First-principles data

According to r²SCAN, yttrium phosphate in No. 14 has a heat of formation of -3.3 eV/atom.
At the derived from VASP (r2SCAN) and from the RPA on formation and cohesion (on r2SCAN's orbitals) level, gamma-CuI in F-43m shows a RPA formation energy minus that of the density functional of -0.11 eV/atom.
According to r2SCAN+U, HfNiO3 in No. 148 has a calculated smallest direct gap of 4.15 eV.
According to r²SCAN, V3CrRu4 in Im-3m has a net spin moment of 0.6 μ_B/atom.
At the r²SCAN level, Y7B in C2/m shows a calculated density of 4.40 g/cm^3, a formation energy with respect to competing phases of 13 meV/atom, an E_coh of 4.48 eV/atom and a total DOS at the Fermi energy of 0.80 per eV per atom.
According to r²SCAN, Y9C in P63/mmc has a heat of formation of -0.1 eV/atom.
At the r²SCAN level, Sr4ON2 in No. 91 shows a calculated density of 4.25 g/cm^3, a formation energy with respect to competing phases of 70 meV/atom, an E_coh of 4.07 eV/atom and a total DOS at the Fermi energy of 0.02 per eV per atom.
At the r2SCAN+rVV10 level, Tl3In2O5(OH)5 in Pmn21 shows a shear modulus of elasticity of 48 GPa and a Young modulus of 127 GPa.
At the r2SCAN+U level, Cr4Cu8Ge7O24 in No. 10 shows an E(lowest collinear) − E(spin spiral) of 1.3 meV per magnetic atom, a turn angle per unit length of the magnetic spiral of 268 ° per nm, a spin-spiral wavelength λ of 13 Å and an angular deviation δθ from collinearity for the nearest twisted spin pair in the magnetic spiral of 80 degrees.
At the r²SCAN level, the GaMnAs2 (100) surface in No. 122 shows a work function Φ of 5.4 eV.
At the r²SCAN level, magnesium aluminate in No. 160 shows a high-frequency dielectric constant ε∞ (r2SCAN) of 3.00. In experiments on MgAl2O4 (Fd-3m), the electronic permittivity is 2.95 (square of refractive index, labelled sodium D line).
At the r2SCAN+rVV10 level, MnIrGe in Pnma shows a net spin moment of 1.3 μ_B/atom.
According to r²SCAN, Ir12Fe5La2 in No. 166 (remark: the magnetic order is undecided) has a net spin moment of 0.3 μ_B/atom.
At the r²SCAN level, CaB2O4 in P21/c shows an atomic volume of 9 Å3/atom. Experiment gives CaB2O4 (Pccn) a volume of 10.35 Å³/atom (diffraction).
According to r²SCAN, GaV8C4 in No. 12 has a heat of formation of -0.5 eV/atom.
At the r2SCAN+rVV10 level, HfInYTe5 in No. 157 shows a calculated density of 6.31 g/cm^3, a formation energy with respect to competing phases of 56 meV/atom and an E_coh of 4.24 eV/atom.
According to r2SCAN+rVV10, NiP2Se7 in C2/m has a heat of formation of -0.1 eV/atom.
According to r2SCAN+U, MnSbO4 in No. 109 has a calculated density of 6.08 g/cm^3 and a total DOS at the Fermi energy of 0.024 per eV per atom.
According to r²SCAN, Sc3ZrGeAs3 in Pm-3m has a calculated density of 5.30 g/cm^3, a formation energy with respect to competing phases of 97 meV/atom, an E_coh of 5.10 eV/atom and a total DOS at the Fermi energy of 0.26 per eV per atom.
At the r²SCAN level, MgSmBa2N3 in No. 62 shows a calculated density of 6.12 g/cm^3 and a formation energy with respect to competing phases of 110 meV/atom.
At the r2SCAN+rVV10 level, SrB2O3(OH)2 in P21 shows a K0 of 90 GPa.
According to r²SCAN, Ta4Ti5N7 in No. 166 has a shear modulus of elasticity of 150.1 GPa and a Young modulus of 385 GPa.
According to r²SCAN, Sr2Sc2O5 in Pnma has a heat of formation of -3.4 eV/atom.
At the r²SCAN level, CrCu2O5 in No. 15 shows a shear modulus of elasticity of 37 GPa and a Young modulus of 100 GPa.